Calculated properties

| formula | lab value | functional | a [Å] | c [Å] |
|---|---|---|---|---|
| chalcopyrite copper iron sulfide | a = 5.29, c = 10.422 Å (chalcopyrite, tetragonal, 300 K, powder neutron diffraction) | BEEF-vdW | 5.320 | 10.496 |